Computed values

ZrFeRhGa (space group F-43m), +1.5% biaxial strain in the (001) plane
functional: MACE-MPA-0 (machine-learned potential)
lowest optical phonon at the zone centre (negative if imaginary): 146.8 cm⁻¹

cadmium(II) oxide (space group P3m1)
functional: DFT (PBEsol)
lowest optical phonon at the zone centre (negative if imaginary): 27.33 cm⁻¹

V2RhC (space group P6_3/mmc)
functional: DFT (PBEsol)
lowest optical phonon at the zone centre (negative if imaginary): 76.61 cm⁻¹
resistivity from phonons at 300 K (in the basal plane): 19.19 μΩ cm
resistivity from phonons at 300 K (along c): 29.01 μΩ cm
electron-phonon coupling constant λ: 0.452
electrons' mean free path at 300 K: 4.523 nm

HfTiSn2C4 (space group P3m1)
functional: DFT (PBEsol)
lowest optical phonon at the zone centre (negative if imaginary): 59.16 cm⁻¹

chalcopyrite silver aluminum diselenide, +1% uniaxial strain along [001]
functional: DFT (PBEsol)
lowest optical phonon at the zone centre (negative if imaginary): 26.07 cm⁻¹

Ag3NbSeTe3 (space group R3m), on the lattice of K3NbSeTe3
functional: DFT (PBEsol)
lowest optical phonon at the zone centre (negative if imaginary): 19.07 cm⁻¹

BaYTe2 (space group P4/mmm)
functional: DFT (PBEsol)
lowest optical phonon at the zone centre (negative if imaginary): 46.26 cm⁻¹

8H-silicon carbide, at 2 GPa
functional: r2SCAN+D4
lowest optical phonon at the zone centre (negative if imaginary): 115.2 cm⁻¹
mean electronic relative permittivity: 6.555
long-wavelength refractive index (mean over directions): 2.560
birefringence (extraordinary less ordinary index): 0.031
experiment: SiC (3C, F-43m) at ambient pressure: electronic permittivity 6.52 (300 K); SiC (8-layer polytype, P63mc): size of the birefringence 0.0377 (doped, at 584 nm, interference fringes in a prism); SiC (phase not stated) at ambient pressure: refractive index 2.7 (below the absorption edge)